Simulation summary

At the PET-OMat-S (machine-learned potential) level, ordered In0.5Ga0.5N (space group P3m1, #156) shows an energy of formation of -0.17 eV per atom. At the LDA level, magnesium thallium hydride (MgTlH3) (space group Pm-3m, #221) shows a mean electron mass of 0.24 electron masses. At the PBE level, ScInO3 (space group R32) (-1% biaxial strain in the (0001) plane) shows a volume of 12.5 Å³ per atom. According to PBEsol, barium titanium tin oxide (Ba2TiSnO6) (space group Fm-3m, #225) (at 8 GPa) has a volume of 12.7 Å³ per atom. Experiment gives NaF (Fm-3m) a = 4.62 Å (298 K, x-ray diffraction) and a density of 2.79 g/cm³ (villiaumite, cubic). At the LDA level, rock salt NaF (space group Fm-3m, #225) shows a lattice constant a of 4.523 Å, a density of 3.014 g/cm³ and a mean distance to the nearest neighbour of 2.261 Å. According to PBE, scandium bismuth iron oxide (ScBi2FeO6) (space group R3, #146) has a volume of 13.7 Å³ per atom. Measurements on unstrained Fe3O4 (Fd-3m) find a volume of 10.57 Å³/atom (diffraction). According to PBEsol, magnetite (Fe3O4) (space group Fd-3m, #227) (+0.8% biaxial strain in the (001) plane) has a volume of 10.2 Å³ per atom. According to LDA, yttrium gallium nitride (Y5Ga2N7) (space group R3m, #160) (remark: doubtful) has a hole mass (harmonic mean over directions) of 5.974 m_e.